Computed values

As measured, CaTiO3 (Pm-3m) has a = 3.81 Å (E2_1 (perovskite type), listed as cubic, diffraction). As measured, CaTiO3 (orthorhombic phase II, Pnma) has a density of 4.1 g/cm³ (298 K). With r2SCAN, we obtain for cubic CaTiO3 [No. 221] a D_calc of 3.949 g/cm^3, a nearest-neighbor distance averaged over all atoms of 2.086 Å, a lattice parameter a of 3.852 Å and a Ti-site bond length averaged over the 6 nearest neighbours of 1.926 Å.

As measured, ZnS (P63mc) has a volume of 19.81 Å³/atom (4-layer polytype, diffraction). Calculations on 4H-ZnS [No. 186] with PET-OMat-S (machine-learned potential) yield a mean atomic volume of 20 Å3/atom.

Calculations on VMoN2 [No. 164] with PET-OMat-S (machine-learned potential) (remark: without LO-TO splitting) yield a highest optical phonon frequency at Γ of 607 cm⁻¹.

Calculations on Sn2ZrTiO6 [No. 25] with PBE (remark: doubtful) yield a CBM effective mass of 0.55 m_0.